{"formula": "Sr2CuAsO6", "sg": "Fm-3m", "xc": "SevenNet-0 (machine-learned potential)", "volume per atom [Å³/atom]": 11.8}
{"formula": "C3Hf5Si2", "sg": "C2/m, No. 12", "case": "under 3 GPa pressure", "xc": "LDA", "volume per atom [Å³/atom]": 14.1}
{"formula": "AlIn2P3", "sg": "P3m1, No. 156", "xc": "PBEsol", "volume per atom [Å³/atom]": 23.7}
{"formula": "Ni3PbPtSi", "sg": "P3m1, No. 156", "xc": "SevenNet-l3i5 (machine-learned potential)", "volume per atom [Å³/atom]": 14.7}
{"formula": "Ca4ZnO5", "sg": "I4/mmm", "case": "+1.5% uniaxial strain along [001]", "xc": "PET-MAD-S 1.6+D3(BJ) (machine-learned potential)", "volume per atom [Å³/atom]": 13.0}
{"formula": "fluorite-type nickel disilicide", "case": "uniaxial strain ε = -1.5% along [001]", "xc": "GFN1-xTB (tight binding)", "volume per atom [Å³/atom]": 15.0, "measured": "unstrained NiSi2 (Fm-3m): volume = 13.17 Å³/atom (diffraction)"}
{"formula": "Ga2Pt3Zn3", "sg": "Pm, No. 6", "xc": "PET-OMat-S (machine-learned potential)", "volume per atom [Å³/atom]": 15.2}
{"formula": "Mo2S5Te3W2", "sg": "Cm, No. 8", "case": "ε_biax = +0.75% in the (010) plane", "xc": "PBE+D3(BJ)", "volume per atom [Å³/atom]": 21.1}
{"formula": "GeSi4", "sg": "R3m, No. 160", "xc": "SevenNet-0 (machine-learned potential)", "volume per atom [Å³/atom]": 21.0}
{"formula": "potassium tetrabromopalladate(II)", "sg": "P4/mmm, No. 123", "xc": "PBEsol", "volume per atom [Å³/atom]": 33.1, "measured": "volume = 33.79 Å³/atom (diffraction)"}
{"formula": "Pb2InNbO6", "sg": "P4/mmm", "xc": "LDA", "volume per atom [Å³/atom]": 13.3}
{"formula": "InN4ScY2", "sg": "R3m, No. 160", "case": "ε_biax = -3% in the (0001) plane", "xc": "PBEsol", "volume per atom [Å³/atom]": 12.5}
{"formula": "CdHgTe3Zn", "sg": "Imm2, No. 44", "case": "ε_biax = +1.5% in the (001) plane", "xc": "r2SCAN", "volume per atom [Å³/atom]": 33.3}
{"formula": "ZrSi5N8", "sg": "I-4", "xc": "PET-MAD-S 1.6 (machine-learned potential)", "volume per atom [Å³/atom]": 10.5}
{"formula": "H4K2Pd", "sg": "I4/mmm, No. 139", "xc": "MACE-MPA-0 (machine-learned potential)", "volume per atom [Å³/atom]": 17.9}
{"formula": "K6Te4Zn", "sg": "P63mc, No. 186", "xc": "PBE", "volume per atom [Å³/atom]": 40.2}
{"formula": "Ge3Si2Sn", "sg": "P3m1, No. 156", "case": "ε_biax = -0.5% in the (0001) plane", "xc": "GFN1-xTB (tight binding)", "volume per atom [Å³/atom]": 24.4}
{"formula": "Al4NP3", "sg": "P-43m, No. 215", "xc": "r2SCAN", "volume per atom [Å³/atom]": 17.4}
{"formula": "titanium nitride", "case": "uniaxial strain ε = +0.75% along [110]", "xc": "LDA", "volume per atom [Å³/atom]": 9.1, "measured": "unstrained TiN (Fm-3m): volume = 9.51 Å³/atom (diffraction)"}
{"formula": "HfNbO6Sr2", "sg": "P4/mmm, No. 123", "xc": "rVV10", "volume per atom [Å³/atom]": 14.0}
{"formula": "BGaInSb3", "sg": "P3m1, No. 156", "xc": "PBEsol", "volume per atom [Å³/atom]": 26.8}
{"formula": "AsBrCu2", "sg": "P3m1, No. 156", "xc": "PBE", "volume per atom [Å³/atom]": 21.3}
{"formula": "InGaAlN3", "sg": "P3m1", "case": "-1.2% uniaxial strain along [0001]", "xc": "MACE-MPA-0 (machine-learned potential)", "volume per atom [Å³/atom]": 12.5}
{"formula": "γ-germanium nitride", "sg": "Fd-3m, No. 227", "case": "uniaxial strain ε = +1.5% along [001]", "xc": "PBEsol", "volume per atom [Å³/atom]": 10.1}